Calculated properties

When CrB-type NbB is calculated with r2SCAN+D3, the longitudinal wave velocity v_l is 8.64 km/s, the transverse sound velocity is 5.34 km/s and the Debye temperature is 780 K. When it is measured, the Debye temperature is 566 K (0 K). When PtAs2 (space group Pa-3) is calculated with rVV10, the longitudinal wave velocity v_l is 4.75 km/s, the transverse sound velocity is 2.77 km/s and the Debye temperature is 338 K. In the lab, it shows a Debye temperature of 325 K (approximate). We ran MS2 on Mo3Sb7 (space group Im-3m) and found that its longitudinal wave velocity v_l is 4.81 km/s, its transverse sound velocity is 2.62 km/s and its Debye temperature is 310 K. Experimentally, it has a Debye temperature of 283 K (polycrystal, calorimetric, relaxation calorimetry). We ran revPBE+D3 on rocksalt AgBr (space group Fm-3m, no. 225) and found that its longitudinal wave velocity v_l is 3.01 km/s, its transverse sound velocity is 1.24 km/s and its Debye temperature is 139 K. In the lab, it shows a longitudinal speed of sound of 3.06 km/s (low temperature, LA phonon velocity near zone centre) and a Debye temperature of 140 K (calorimetric). When antifluorite PbMg2 is calculated with revPBE, the longitudinal wave velocity v_l is 3.52 km/s, the transverse sound velocity is 2.09 km/s and the Debye temperature is 225 K. Measurements on PbMg2 (Fm-3m) find a Debye temperature of 244 K (300 K). We ran vdW-DF-cx on rocksalt EuO and found that its longitudinal wave velocity v_l is 4.75 km/s, its transverse sound velocity is 2.79 km/s and its Debye temperature is 366 K. Measurements on it find a Debye temperature of 353 K. We ran vdW-DF2 on rhombohedral S (space group R-3) and found that its longitudinal wave velocity v_l is 3.06 km/s, its transverse sound velocity is 1.69 km/s and its Debye temperature is 182 K. Experimentally, S (α, orthorhombic, Fddd) has a Debye temperature of 250 K (40 K). When L10 FePt (space group P4/mmm) is calculated with r2SCAN+D3, the longitudinal wave velocity v_l is 4.82 km/s, the transverse sound velocity is 2.49 km/s and the Debye temperature is 343 K. When FePt (L1_0, P4/mmm) is measured, the Debye temperature is 340 K (correlated Debye model). We ran optB86b-vdW on rock-salt YS (space group Fm-3m) and found that its longitudinal wave velocity v_l is 5.79 km/s, its transverse sound velocity is 3.08 km/s and its Debye temperature is 347 K. Experiment gives it a longitudinal speed of sound of 5794 m/s (NaCl type, polycrystal), a transverse speed of sound of 3181 m/s (NaCl type, polycrystal) and a Debye temperature of 387 K (NaCl structure, from elastic constants, from measured elastic constants). We ran optB86b-vdW on hcp Cd (space group P63/mmc) and found that its longitudinal wave velocity v_l is 2.95 km/s, its transverse sound velocity is 1.45 km/s and its Debye temperature is 171 K. In experiments on it, the longitudinal speed of sound is 2780 m/s, or 2.78 km/s (293 K), the transverse speed of sound is 1.5 km/s (polycrystal, 293 K) and the Debye temperature is 209 K (compiled low-temperature limit). When zincblende HgSe (space group F-43m, no. 216) is calculated with optB88-vdW, the longitudinal wave velocity v_l is 2.80 km/s, the transverse sound velocity is 1.22 km/s and the Debye temperature is 129 K. Experimentally, HgSe (F-43m) has a Debye temperature of 151 K. When K4Si23 (space group Pm-3n, no. 223) is calculated with MS2, the longitudinal wave velocity v_l is 8.22 km/s, the transverse sound velocity is 4.97 km/s and the Debye temperature is 603 K. In experiments on it, the Debye temperature is 577 K (type-I clathrate).